Calculated properties

| compound | space group | case | method | volume per atom [Å³ per atom] | lab value |
|---|---|---|---|---|---|
| CdZnS2 | P-4m2 | - | PBE+D3 | 22.4 | - |
| FeCoNi | Amm2 | -3% biaxial strain in the (001) plane | EAM (force field) | 10.9 | - |
| hexagonal WO3 | P6/mmm | +0.8% [0001] uniaxial strain | PET-OMAD-S (machine-learned potential) | 15.2 | unstrained WO3 (P6/mmm): volume 14.99 Å³/atom (diffraction) |
| Cu3Ni3In2Sb2 | Pmm2 | - | PET-MAD-S 1.6 (machine-learned potential) | 16.2 | - |
| AgAl | R-3m | - | SevenNet-0 (machine-learned potential) | 17.0 | - |
| ScAl3C3 | P63/mmc | +0.75% biaxial strain in the (0001) plane | DFT (PBEsol) | 11.7 | unstrained ScAl3C3 (P63/mmc): volume 11.68 Å³/atom (diffraction) |
| CdS | P6_3/mmc | - | DFT (r2SCAN) | 20.7 | CdS (F-43m): volume 24.81 Å³/atom (diffraction) |
| GaS | P6_3mc | - | vdW-DF-C09 | 21.5 | GaS (P63/mmc): volume 21.57 Å³/atom (diffraction) |
| InBAl2N4 | P-42m | - | RPBE | 10.6 | - |
| MnP-type NiGe | - | - | DFT (PBE) | 13.7 | volume 13.40 Å³/atom (diffraction) |
| MgGeN2 | P3m1 | +1.5% [0001] uniaxial strain | DFT-LDA | 11.8 | - |
| rutile SnO2 | P42/mnm | +3% uniaxial strain along [001] | MACE-MPA-0 (machine-learned potential) | 12.6 | unstrained SnO2 (P42/mnm): volume 11.92 Å³/atom (diffraction) |
| MoH | P4_2/mmc | - | DFT (PBE) | 9.5 | - |
| ordered InP0.25As0.5Sb0.25 | P3m1 | P3m1 atomic arrangement with 40% mixed pairs | DFT (PBEsol) | 29.0 | - |
| MgCu2N2 | P-3m1 | - | PET-OMAD-S (machine-learned potential) | 10.2 | - |
| Cd4Zn2SSe5 | P3m1 | (0001)-plane biaxial strain: -0.5% | DFT (r2SCAN) | 26.1 | - |
| TiNbAl6 | C2/m | - | optB88-vdW | 16.1 | - |
| PbSi5C3Ge3 | P3m1 | - | DFT (PBEsol) | 16.8 | - |
| rock-salt LaSb | Fm-3m | - | DFT (PBEsol) | 33.6 | volume 34.17 Å³/atom (diffraction) |
| CaZnAsF | P-6m2 | at 6 gigapascals | CHGNet 0.3.0 (machine-learned potential) | 22.7 | - |
| B2 AuZn | - | at 10 gigapascals | DFT (r2SCAN) | 14.8 | AuZn (Pm-3m) at ambient pressure: volume 15.58 Å³/atom (diffraction) |
| chalcopyrite ZnSnP2 | I-42d | - | CHGNet 0.3.0 (machine-learned potential) | 23.2 | - |
| NaLaHfTiO6 | F-43m | - | DFT (PBEsol) | 12.4 | - |
| AuScCl4 | C2/m | - | PET-MAD-S 1.6+D3(BJ) (machine-learned potential) | 24.9 | - |
| ordered Mg0.25Zn0.75O | Pc | - | DFT (PBEsol) | 11.9 | - |
| ordered Mg0.5Cd0.5Te | R3m | - | r²SCAN+D3(BJ) | 33.7 | - |
| VMoN2 | P4/mmm | at 9 gigapascals | DFT-LDA | 8.9 | - |
| layered perovskite Sr2MoO4 | - | at 4 gigapascals | PET-OMAD-S (machine-learned potential) | 13.4 | - |
| HfTiTaN3 | P3m1 | - | DFT-LDA | 10.2 | - |
| Mg2CdZnO4 | P3m1 | P3m1 order with 40% unlike pairs | DFT (PBE) | 13.4 | - |
| hcp Al | - | - | DFT (PBEsol) | 16.3 | Al (Fm-3m): volume 16.60 Å³/atom (diffraction) |
| SrZrO3 | Imma | - | SevenNet-l3i5 (machine-learned potential) | 14.4 | SrZrO3 (Pnma): volume 13.79 Å³/atom (diffraction) |